Calculated properties

formula; symmetry; system; method; remark; atomic volume [A^3/atom]; lab value
Y2ZrScP2; Immm; -; WC; -; 20.3; -
Zr2TiAu; P4/mmm; -1.6% biaxial strain in the (100) plane; PBEsol; -; 19.1; -
HgZn3Se3Te; P3m1; -; PET-OMat-S (machine-learned potential); -; 26.7; -
Li3InAl2Te6; I-4; -; optB88-vdW; -; 31.2; -
Ba3SrAg4Se6; Cm; -1% biaxial strain in the (100) plane; PET-OMat-S (machine-learned potential); -; 28.2; -
PbSi3; C2/m; -; HSE06; -; 24.2; -
ordered Cd0.75Zn0.25S; P-43m; -; PET-OMat-S+D3(BJ) (machine-learned potential); -; 23.6; -
SiSbTe3; R-3; -; r²SCAN+D3(BJ); -; 32.4; -
SO2; P1; -; r²SCAN+D3(BJ)-ATM; -; 18.1; SO2 (Aea2): volume 18.45 Å³/atom (143 K, diffraction)
Mg4GeSe4S; Cm; -; PBEsol; -; 20.1; -
Mg5NbO6; C2/m; -; HSE06; -; 9.8; -
Ta2Fe2MoNi; C2/m; -; HSE06; doubtful; 14.7; -